Q: What does r2SCAN give for BaCuAs₂ [Cmcm, orthorhombic] ((001) in-plane biaxial strain of -1.5%)?
A: The a is 4.640 Å, the b-axis length is 16.80 Å, the lattice parameter c is 4.601 Å, the volumetric mass density is 6.498 g/cm3, the nearest-neighbor distance averaged over all atoms is 2.723 Å and the shortest Cu nearest-neighbour distance is 2.517 Å.

Task: estimate the PBEsol result for LaPb₃ [R-3m, rhombohedral].
Answer: a 6.900 Å, lattice parameter c 8.464 Å, volumetric mass density 10.86 g/cm3, nearest-neighbor distance averaged over all atoms 3.450 Å and average distance between La and its 12 nearest neighbours 3.452 Å

Q: What does PBEsol give for CuGaTe₂ [Cm, monoclinic]?
A: The a is 7.346 Å, the b-axis length is 4.253 Å, the lattice parameter c is 7.311 Å, the volumetric mass density is 5.995 g/cm3, the nearest-neighbor distance averaged over all atoms is 2.546 Å and the average distance between Ga and its 4 nearest neighbours is 2.680 Å.
Measurements on CuGaTe2 (chalcopyrite, I-42d) find a density of 5.99 g/cm³.

Task: estimate the r2SCAN result for Ba2Ag5LaSe5S [Cm] (-1% biaxial strain in the (010) plane).
Answer: a 14.27 Å, b-axis length 4.434 Å, lattice parameter c 11.47 Å, volumetric mass density 6.330 g/cm3, nearest-neighbor distance averaged over all atoms 2.728 Å and shortest Ba nearest-neighbour distance 3.276 Å

Q: What does HSE06 give for K₂NaInBr₄ [P2/m, monoclinic]?
A: The a is 7.955 Å, the b-axis length is 4.616 Å, the lattice parameter c is 8.063 Å, the volumetric mass density is 3.183 g/cm3, the nearest-neighbor distance averaged over all atoms is 3.203 Å and the β (conventional cell) is 109.3 degrees.

Task: estimate the r2SCAN+D3(BJ) result for In₂Se₃ [Cm, monoclinic].
Answer: a 6.980 Å, b-axis length 3.939 Å, lattice parameter c 9.804 Å, volumetric mass density 5.946 g/cm3, nearest-neighbor distance averaged over all atoms 2.634 Å and average distance between Se and its 3 nearest neighbours 2.686 Å
Experimentally, In2Se3 (orthorhombic) has a density of 5.67 g/cm³.

Task: estimate the HSE06 result for ilmenite NiTiO₃ [R-3, rhombohedral] (uniaxial strain ∥ [0001]: -1%) (remark: not the ground state).
Answer: a 5.034 Å, lattice parameter c 13.65 Å, volumetric mass density 5.141 g/cm3, nearest-neighbor distance averaged over all atoms 1.896 Å, shortest Ti nearest-neighbour distance 1.858 Å and longest center-to-vertex distance in the Ti coordination polyhedron 2.084 Å
As measured, unstrained NiTiO3 (R-3) has a density of 5.08 g/cm³. As measured, unstrained NiTiO3 (ilmenite, R-3) has a = 5.044, c = 13.819 Å.

Q: What does HSE06 give for NaY2AgSe4 [P2/m] (-2% uniaxial strain along [010])?
A: The a is 7.226 Å, the b-axis length is 4.045 Å, the lattice parameter c is 7.172 Å, the volumetric mass density is 5.247 g/cm3, the nearest-neighbor distance averaged over all atoms is 2.877 Å and the shortest Se nearest-neighbour distance is 2.843 Å.

Q: What does r2SCAN+D3(BJ) give for HfTeSe [C2/m] (at 2 GPa)?
A: The a is 14.09 Å, the b-axis length is 3.823 Å, the lattice parameter c is 6.602 Å, the volumetric mass density is 8.010 g/cm3, the nearest-neighbor distance averaged over all atoms is 2.720 Å and the shortest Te nearest-neighbour distance is 2.866 Å.

Q: What does r2SCAN give for CaPdNiP₂ [I-4m2, tetragonal] (uniaxial strain ∥ [001]: +2.4%)?
A: The a is 3.993 Å, the lattice parameter c is 9.760 Å, the volumetric mass density is 5.700 g/cm3, the nearest-neighbor distance averaged over all atoms is 2.466 Å, the shortest P nearest-neighbour distance is 2.257 Å and the longest center-to-vertex distance in the P coordination polyhedron is 2.389 Å.

Task: estimate the r2SCAN result for orthorhombic CsPbBr₃ [Pnma, orthorhombic] (uniaxial strain ∥ [100]: -1.2%).
Answer: a 9.734 Å, b-axis length 4.632 Å, lattice parameter c 17.00 Å, volumetric mass density 5.025 g/cm3, nearest-neighbor distance averaged over all atoms 3.113 Å and shortest Pb nearest-neighbour distance 2.863 Å
Experimentally, CsPbBr3 (perovskite, Pnma) has a = 5.874 Å (on the paper's own axes). Experimentally, unstrained CsPbBr3 (orthorhombic, Pnma) has a density of 4.86 g/cm³.

Task: estimate the r2SCAN+D3(BJ) result for ZrS₂ [R-3m, rhombohedral] ((0001) in-plane biaxial strain of +3%).
Answer: a 3.784 Å, lattice parameter c 17.54 Å, volumetric mass density 3.558 g/cm3, nearest-neighbor distance averaged over all atoms 2.587 Å, shortest S nearest-neighbour distance 2.587 Å and longest center-to-vertex distance in the S coordination polyhedron 2.587 Å
Experiment gives unstrained ZrS2 (hexagonal, P-3m1) a density of 3.82 g/cm³ (298 K).

Q: What does r2SCAN give for RuIrCu [P4/nmm, tetragonal]?
A: The a is 2.695 Å, the lattice parameter c is 10.88 Å, the volumetric mass density is 15.01 g/cm3 and the nearest-neighbor distance averaged over all atoms is 2.581 Å.

Task: estimate the r2SCAN result for 211 MAX phase Ta₂AlC.
Answer: a 3.075 Å, lattice parameter c 13.93 Å, volumetric mass density 11.67 g/cm3 and nearest-neighbor distance averaged over all atoms 2.344 Å
Experiment gives it a = 3.07, c = 13.8 Å (MAX phase) and a density of 11.82 g/cm³.

Task: estimate the HSE06 result for Zn₇Se₆Te [Imm2, orthorhombic].
Answer: a 4.080 Å, b-axis length 28.55 Å, lattice parameter c 5.755 Å, volumetric mass density 5.247 g/cm3, nearest-neighbor distance averaged over all atoms 2.480 Å and average distance between Se and its 4 nearest neighbours 2.477 Å

Q: What does r2SCAN give for Ti₄ZnInN₂ [P-6m2, hexagonal] (uniaxial strain ∥ [1-100]: -3%)?
A: The a is 2.977 Å, the lattice parameter c is 13.76 Å, the volumetric mass density is 6.181 g/cm3, the nearest-neighbor distance averaged over all atoms is 2.258 Å, the shortest N nearest-neighbour distance is 2.048 Å and the longest center-to-vertex distance in the N coordination polyhedron is 2.087 Å.

Q: What does r2SCAN give for t-ZrO₂ (uniaxial strain ∥ [001]: -1%)?
A: The a is 3.605 Å, the lattice parameter c is 5.176 Å, the volumetric mass density is 6.083 g/cm3, the nearest-neighbor distance averaged over all atoms is 2.078 Å, the shortest O nearest-neighbour distance is 2.078 Å and the longest center-to-vertex distance in the O coordination polyhedron is 2.078 Å.
Experimentally, unstrained ZrO2 (P42/nmc) has a = 3.599, c = 5.159 Å (powder X-ray diffraction). Experimentally, unstrained ZrO2 (tetragonal, P42/nmc) has a density of 6.1 g/cm³.

Q: What does r2SCAN give for Al₄GaP₃Se₃ [Pmm2, orthorhombic]?
A: The a is 3.864 Å, the b-axis length is 11.58 Å, the lattice parameter c is 5.523 Å, the volumetric mass density is 3.409 g/cm3 and the nearest-neighbor distance averaged over all atoms is 2.362 Å.

Q: What does r2SCAN give for BaRhCu₂ [R3m, rhombohedral]?
A: The a is 4.317 Å, the volumetric mass density is 7.000 g/cm3 and the nearest-neighbor distance averaged over all atoms is 2.613 Å.

Task: estimate the r2SCAN result for K₂PdH₂ [I4/mmm, tetragonal].
Answer: a 4.099 Å, lattice parameter c 12.29 Å, volumetric mass density 3.002 g/cm3, nearest-neighbor distance averaged over all atoms 2.132 Å and average distance between K and its 5 nearest neighbours 2.877 Å

Task: estimate the r2SCAN result for YRuCu [Imma] (-1% biaxial strain in the (001) plane).
Answer: a 5.031 Å, b-axis length 5.100 Å, lattice parameter c 7.873 Å, volumetric mass density 8.336 g/cm3, nearest-neighbor distance averaged over all atoms 2.686 Å and shortest Ru nearest-neighbour distance 2.550 Å

Q: What does r2SCAN give for W₅Ag [Cmmm, orthorhombic] ((001) in-plane biaxial strain of -2%)?
A: The a is 4.461 Å, the b-axis length is 9.143 Å, the lattice parameter c is 4.653 Å, the volumetric mass density is 17.97 g/cm3, the nearest-neighbor distance averaged over all atoms is 2.673 Å and the shortest W nearest-neighbour distance is 2.621 Å.

Task: estimate the HSE06+D3 result for γ-GaSe [R3m, rhombohedral] (uniaxial strain ∥ [11-20]: -0.8%).
Answer: a 3.759 Å, lattice parameter c 24.56 Å, volumetric mass density 4.955 g/cm3, nearest-neighbor distance averaged over all atoms 2.451 Å, shortest Se nearest-neighbour distance 2.452 Å and longest center-to-vertex distance in the Se coordination polyhedron 2.459 Å
In the lab, unstrained GaSe (hexagonal, layered) shows a density of 5.03 g/cm³. In the lab, unstrained GaSe (γ, R3m) shows a = 3.747, c = 23.91 Å.

Task: estimate the r2SCAN result for RaHfO3 [Pm-3m].
Answer: a 4.218 Å, volumetric mass density 10.01 g/cm3 and nearest-neighbor distance averaged over all atoms 2.284 Å